Sc4PAsBi2 (space group P2/m), neutral Bi-on-As antisite, 32-atom cell by HSE06 => electronic DOS in a window of about ±0.4 eV centered on the Fermi energy 0.194 states/eV per atom
B5N4As (space group Imm2), zinc-on-boron substitution (next to 3 N), 10% Zn by r²SCAN => electronic DOS in a window of about ±0.4 eV centered on the Fermi energy 0.022 states/eV per atom
CaLaPd5P2 (space group P4/mmm), Zr substituting for La, 1 in 4 by r²SCAN => lattice parameter a 4.196 Å, length of lattice vector c 8.721 Å, average of the 16 shortest interatomic distances from the doping site 3.103 Å, per-atom volume change ΔV/V_0 -1.553 %
CuGaTi2O6 (space group R3), manganese-on-copper substitution, 1 in 4 by AM05 => calculated largest gap near E_F 0.957 eV, calculated energy gap between occupied and unoccupied states 0.000 eV
BeAg2SiSe4 (space group I-4), manganese-on-silver substitution (site 1 of 2), 6.25% Mn by r²SCAN (remark: doubtful: the moment doesn't fit the electron count, so bands are partly filled on this k-mesh) => total magnetic moment per cell 4.25 Bohr magnetons, largest single-site spin moment (m_max) 4.086 Bohr magnetons
YPt4GaAl2 (space group R-3m), neutral Y vacancy, 32-atom cell by r²SCAN+D3(BJ)-ATM => electronic DOS in a window of about ±0.4 eV centered on the Fermi energy 0.314 states/eV per atom
V3RuRh4 (space group Amm2), neutral vanadium-site vacancy (site 1 of 3), 32-atom cell, from the pure elements by HSE06 (remark: doubtful: it includes the strain energy of another functional's geometry) => defect formation energy 0.4 eV
CoC4N2H4Cl2, neutral carbon-site vacancy in a sheet, 26-atom cell, from the pure elements by PBEsol (remark: doubtful) => defect formation energy 2.4 eV
Cs3YF6 (space group P-1), neutral fluorine-site vacancy (site 3 of 3), 30-atom cell by r²SCAN+rVV10 (remark: doubtful: the result may have an error that comes from the set-up or the analysis) => largest single-site spin moment (m_max) 0.048 Bohr magnetons
LiNi2Si (space group Fm-3m), gallium-on-silicon substitution, 1 in 8 by PBEsol => substitution energy 0.8 eV
ZrTi2Ir2RhIn3 (space group Amm2) by r²SCAN+SOC (remark: doubtful: it includes the strain energy of another functional's geometry) => ΔH_mix relative to Zr3Ir2RhIn3 (P-62m) and Ti3Ir2RhIn3 (P-62m) 13.70 meV atom⁻¹
SrCuTeF (space group P4/nmm) by r²SCAN => lattice parameter a 4.241 Å, length of lattice vector c 9.202 Å [expt.: a = 4.247, c = 9.2 Å (diffraction cell quoted from ICSD entry 183708)]
CaMgF4 (space group C2/c), (010) surface, 10.8 Å film by GAM (remark: doubtful: it includes the strain energy of another functional's geometry) => surface energy σ 0.5 J m⁻²
HgB2SnO6 (space group R-3), neutral boron-site vacancy, 40-atom cell by LDA => calculated largest gap near E_F 1.065 eV, calculated energy gap between occupied and unoccupied states 0.326 eV
Ca2Ag3Ga4Al (space group P-4m2), neutral aluminum-on-calcium antisite, 30-atom cell, from the pure elements by PBEsol => defect formation energy 2.5 eV
Ca3Ni7Si2 (space group R-3m) by PBEsol => bulk modulus 112 GPa
CuAuAl2Se4 (space group I-4) by PBEsol => effective mass of electrons 0.08 m_e
Zr7As4 (space group P-1), neutral arsenic-site vacancy (site 3 of 4), 44-atom cell by PBEsol => electronic DOS in a window of about ±0.4 eV centered on the Fermi energy 0.760 states/eV per atom
SrCaAuAg, (110) film, about 8 Å thick, with Cu for the outermost Ag by r²SCAN => electron work function 2.6 eV
Hg3Zn5S8 (space group Pm), neutral Hg vacancy (site 3 of 3), 32-atom cell by PBEsol => calculated largest gap near E_F 0.979 eV, calculated energy gap between occupied and unoccupied states 0.000 eV
zinc monosulfide (space group Cm), selenium-on-zinc substitution (site 2 of 5), 1 in 15 by HSE06 => calculated largest gap near E_F 2.290 eV, calculated energy gap between occupied and unoccupied states 2.290 eV [expt.: undoped ZnS (sphalerite, F-43m): band gap 3.6 eV (at Γ)]
SrMo6PS7 (space group P1), close pair by r²SCAN+D3(BJ)+SOC (remark: doubtful: the cells may differ in a second way, such as a distortion that only some of them made, so their differences needn't come from the stated change) => electronic DOS in a window of about ±0.4 eV centered on the Fermi energy 0.375 states/eV per atom
Cd3Zn3S4Se2 (space group P-4m2), tellurium-on-selenium substitution, 1 in 4 by MS1 => calculated largest gap near E_F 1.306 eV, calculated energy gap between occupied and unoccupied states 1.306 eV
Zr6RhSn (space group Pm-3) by AM05 => electronic DOS in a window of about ±0.4 eV centered on the Fermi energy 1.159 states/eV per atom